Calculated properties

| Formula | Symmetry | Case | Functional | V/N [Å³/atom] | observed |
|---|---|---|---|---|---|
| Hg4S3Se | Pmn2_1 | - | PBEsol | 26.2 | - |
| Au3In | Pmmn | -0.75% biaxial strain in the (001) plane | HSE06 | 18.3 | unstrained Au3In (Pmmn): volume = 17.98 Å³/atom (diffraction) |
| TaRhGe | F-43m | - | MS2 | 17.2 | - |
| Rb2TaSI5 | I4mm | - | rev-vdW-DF2 | 39.7 | - |
| PdPt5 | C2/m | - | r2SCAN | 15.2 | - |
| Mg2Cd2ZnSe5 | I-4m2 | - | LDA | 25.3 | - |
| YZrPb | P4/nmm | - | SevenNet-0 (machine-learned potential) | 27.3 | - |
| LiCuInAlTe2S2 | P1 | - | vdW-DF2 | 27.2 | - |
| STO | R-3 | -1.5% biaxial strain in the (10-10) plane | vdW-DF-cx | 12.9 | unstrained SrTiO3 (Pm-3m): volume = 11.91 Å³/atom (diffraction) |
| α-arsenic | - | - | LDA | 20.4 | volume = 21.33 Å³/atom (78 K, diffraction) |
| InGa2TeSe2 | P3m1 | +3.6% biaxial strain in the (0001) plane | r²SCAN+D3(BJ) | 29.4 | - |
| Zr6Se3S | Amm2 | - | rVV10 | 21.9 | - |
| CsRbLiRhBr6 | P3m1 | +1.5% biaxial strain in the (11-20) plane | r2SCAN | 31.9 | - |
| RuRhGa2 | P4/mmm | - | LDA | 13.1 | - |
| MgB2GeO6 | R-3 | - | AM05 | 8.9 | - |
| InGa4Sb5 | I-4m2 | - | r²SCAN+SOC | 30.1 | - |